DFT results

Task: estimate the GGA-PBE result for TiGe2O6 in C222.
Answer: volume 18.1 Å³ per atom

Task: estimate the SevenNet-l3i5 (machine-learned potential) result for O8 Si3 Ti1 in Immm, orthorhombic.
Answer: volume 8.6 Å³ per atom

Task: estimate the MACE-MPA-0 (machine-learned potential) result for Pt1 Si1 Zr1 in Pnma, orthorhombic.
Answer: volume 16.6 Å³ per atom
Measurements on it find a volume of 16.17 Å³/atom (295 K, diffraction).

Task: estimate the PET-OMat-S (machine-learned potential) result for ordered Hf₀.₅Ti₀.₅Si₂ in Amm2, orthorhombic.
Answer: volume 15.4 Å³ per atom

Task: estimate the PET-MAD-S 1.6 (machine-learned potential) result for B2 N1 P1 in P3m1, trigonal.
Answer: volume 8.8 Å³ per atom

Task: estimate the MACE-MPA-0 (machine-learned potential) result for ordered CdSe₀.₅Te₀.₅ in P3m1, trigonal.
Answer: volume 33.5 Å³ per atom

Q: What does GGA-PBEsol give for K2 Li1 Na1 O12 Ta4 in Amm2, orthorhombic?
A: The volume is 12.5 Å³ per atom.

Task: estimate the r²SCAN result for S1 Se1 Si2 Zr2 in P4mm, tetragonal.
Answer: volume 18.1 Å³ per atom

Q: What does GGA-PBE give for As4 Mo5 in I4/m, tetragonal?
A: The volume is 17.1 Å³ per atom.

Task: estimate the rev-vdW-DF2 result for CdNiTiTe4 in R3m.
Answer: volume 24.7 Å³ per atom

Task: estimate the GGA-PBE result for cubic BaTiO3 in Pm-3m.
Answer: volume 13.1 Å³ per atom
Measurements on BaTiO3 (Pm-3m) find a volume of 12.89 Å³/atom (diffraction).

Task: estimate the GGA-PBEsol result for Cs1 Lu1 S2 in R3̄m, rhombohedral.
Answer: volume 26.7 Å³ per atom